DFT results

ordered Cd0.5Zn0.5S0.5Se0.5 (Pmm2, No. 25), at 1.5 GPa by GLLB-SC => hole mass (harmonic mean over directions) 0.343 m_e
Sr2TiSnO6 (strontium titanium tin oxide) (P4/mmm, No. 123), +1.12% shear strain between [001] and [100] by GGA-PBEsol (remark: doubtful) => hole mass (harmonic mean over directions) 1.107 m_e
Cd2SSe (Cm) by r²SCAN => hole mass (harmonic mean over directions) 0.350 m_e
MgSnO2 (magnesium tin oxide) (Imma, No. 74), -2.4% uniaxial strain along [010] by LAK (remark: doubtful) => hole mass (harmonic mean over directions) 0.859 m_e
Y2Sc3In2N7 (yttrium scandium indium nitride) (R3m, No. 160), +0.5% biaxial strain in the (0001) plane by GGA-PBEsol => hole mass (harmonic mean over directions) 0.423 m_e, energy relative to the unstrained cell 0.727 meV/atom, mean in-plane stress, positive in tension 2.057 GPa
ZrSn3S8 (zirconium tin sulfide), freestanding sheet, +1.2% biaxial strain in its plane by r²SCAN => hole mass (harmonic mean over directions) 0.408 m_e, energy relative to the unstrained cell 3.050 meV/atom, mean in-plane stress, positive in tension 1.070 N/m
Zn3S2Se (P3m1, No. 156) by PW91 => hole mass (harmonic mean over directions) 0.319 m_e
ordered Sn0.125Si0.875C (Cm, No. 8), -4.5% uniaxial strain along [001] by LDA => hole mass (harmonic mean over directions) 0.979 m_e
Pb2HfSnO6 (lead hafnium tin oxide) (P4mm, No. 99) by GGA-PBEsol => hole mass (harmonic mean over directions) 0.925 m_e
Sc3In2N5 (R-3m), -3% biaxial strain in the (0001) plane by GGA-PBEsol => hole mass (harmonic mean over directions) 0.399 m_e, energy relative to the unstrained cell 32.27 meV/atom, mean in-plane stress, positive in tension -15.14 GPa
Al8AsPSb6 (Amm2), +3.6% shear strain between [001] and [100] by mBJ (remark: doubtful) => hole mass (harmonic mean over directions) 0.387 m_e
marcasite RuP2, +3% uniaxial strain along [100] by r²SCAN => hole mass (harmonic mean over directions) 0.259 m_e, uniaxial stress, positive in tension 10.21 GPa
GeSi5C6 (P3m1, No. 156), on the lattice of SnSi5C6 by GGA-PBEsol => hole mass (harmonic mean over directions) 0.580 m_e
β-Ge3N4 (P63/m, No. 176) by GGA-PBEsol (remark: doubtful) => hole mass (harmonic mean over directions) 5.830 m_e
ordered Ga0.5Al0.5N (P3m1, No. 156), on the lattice of InAlN2 by LAK => hole mass (harmonic mean over directions) 0.588 m_e
Zn6SSe3Te2 (P3m1, No. 156), at 4.5 GPa by GGA-PBE => hole mass (harmonic mean over directions) 0.245 m_e
TiSn2SiO8 (P3m1), at 1 GPa by PBE+U => hole mass (harmonic mean over directions) 3.040 m_e
PbGeC2 (P-4m2, No. 115) by GGA-PBEsol => hole mass (harmonic mean over directions) 0.126 m_e, shear modulus (Hill average) 93.31 GPa, Young's modulus (Hill average) 228.7 GPa, elastic constant C11 287.6 GPa, elastic constant C12 34.17 GPa
MoSeTe (P63mc, No. 186) by GLLB-SC => hole mass (harmonic mean over directions) 1.082 m_e
ordered In0.25Ga0.5Al0.25Sb (Cm, No. 8) by LAK => hole mass (harmonic mean over directions) 0.143 m_e
SrPbZr2O6 (strontium lead zirconium oxide) (I-42m, No. 121), +3% biaxial strain in the (001) plane by GGA-PBE => hole mass (harmonic mean over directions) 1.633 m_e
CdMg3Se2Te2 (Pm) by GGA-PBEsol => hole mass (harmonic mean over directions) 0.387 m_e
B1 BaO, at 2 GPa by r²SCAN => hole mass (harmonic mean over directions) 1.001 m_e
ordered In0.5GaAl0.5O3 (Cm, No. 8), +2% uniaxial strain along [010] by GGA-PBEsol (remark: doubtful) => hole mass (harmonic mean over directions) 2.878 m_e
ilmenite-type SnCaO3, at 9 GPa by PBE+D3(BJ) (remark: doubtful) => hole mass (harmonic mean over directions) 2.124 m_e
NiZnTi2O6 (nickel zinc titanium oxide) (R3, No. 146), -1% uniaxial strain along [1-100] by WC (remark: doubtful) => hole mass (harmonic mean over directions) 4.553 m_e
elpasolite-type AlNaRb2F6 by mBJ (remark: doubtful) => hole mass (harmonic mean over directions) 6.803 m_e
ordered AgCd0.5Hg0.5AsS3 (P1, No. 1) by r²SCAN+D3(BJ) => hole mass (harmonic mean over directions) 1.074 m_e
LiBrF6 (R-3, No. 148) by GGA-PBE (remark: doubtful) => hole mass (harmonic mean over directions) 6.457 m_e
TiZr2GeO8 (Cm, No. 8), at 15 GPa by LAK (remark: doubtful) => hole mass (harmonic mean over directions) 5.488 m_e
Ag2PbSnSe4 (silver lead tin selenide) (I-4, No. 82), +2.25% shear strain between [110] and [001] by GGA-PBE (remark: doubtful) => hole mass (harmonic mean over directions) 0.737 m_e
wurtzite CdTe, -3% biaxial strain in the (0001) plane, other dimensions held by LDA => hole mass (harmonic mean over directions) 0.179 m_e, energy relative to the unstrained cell 20.98 meV/atom, mean in-plane stress, positive in tension -3.587 GPa; vs measured: unstrained CdTe (F-43m): hole mass 0.72 mₑ (of the heavy hole)